Computed values

DFT-PBE predicts that Nb2RuPdSn2 (I-42d) has an energy of formation of -0.3 eV per atom. DFT (r2SCAN) predicts that InPt2Se3 (P-3m1) has an energy of formation of -0.5 eV per atom. DFT (r2SCAN) gives GaLiSi2O6 (Ibam) an energy of formation of -2.7 eV per atom. r2SCAN+U predicts that CrMnCuO4 (P2/m) has an energy of formation of -1.7 eV per atom. DFT (r2SCAN) gives CaSr2As2 (P21/m) an energy of formation of -1.4 eV per atom. DFT (r2SCAN) predicts that Pt2ScLa (Cmcm) has an energy of formation of -1.3 eV per atom. r2SCAN+rVV10 gives TlCuFe2O4 (Fmm2) an energy of formation of -1.1 eV per atom. r2SCAN+rVV10 predicts that V2LuRb3O8 (P-3m1) has an energy of formation of -2.8 eV per atom. DFT-PBEsol predicts that Th4Y4La3 (I4/mmm) has an energy of formation of 0.0 eV per atom. vdW-DF-cx gives PaCa2N2 (P-3m1) an energy of formation of -1.3 eV per atom. In the lab, MnLi2O3 (C2/m) shows a formation enthalpy of -1230 kJ/mol (powder, quoted experimental value). r2SCAN+U+rVV10 predicts that monoclinic MnLi2O3 has an energy of formation of -2.2 eV per atom. DFT-PBE gives LiSr2IrO6 (I4/m) an energy of formation of -1.8 eV per atom. DFT-PBE predicts that potassium thioantimonite (P63) has an energy of formation of -1.0 eV per atom. r2SCAN+rVV10 gives TiBiKS4 (Pmma) an energy of formation of -1.1 eV per atom. r2SCAN+rVV10 predicts that iron(III) tantalate (P21/c) has an energy of formation of -2.5 eV per atom. r2SCAN+rVV10 gives Lu2Ba2S5 (Cmc21) an energy of formation of -2.4 eV per atom. r2SCAN+U predicts that CrSmTeO6 (P-31c) has an energy of formation of -2.4 eV per atom. DFT (r2SCAN) gives Pd2F5 (C2221) an energy of formation of -1.4 eV per atom. HSEsol predicts that NaKRbSb (P-3m1) has an energy of formation of -0.5 eV per atom. r2SCAN+rVV10 predicts that thiospinel Ti2CuS4 has an energy of formation of -1.4 eV per atom. DFT-PBE predicts that RbNaFe2O4 (Ama2) has an energy of formation of -1.5 eV per atom. DFT (r2SCAN) gives Cu2ZnO2 (P41212) an energy of formation of -0.9 eV per atom. r2SCAN+rVV10 gives RuLa3I3 (P21/m) an energy of formation of -1.3 eV per atom. DFT (r2SCAN) gives CrMoF6 (Fm-3m) an energy of formation of -2.8 eV per atom.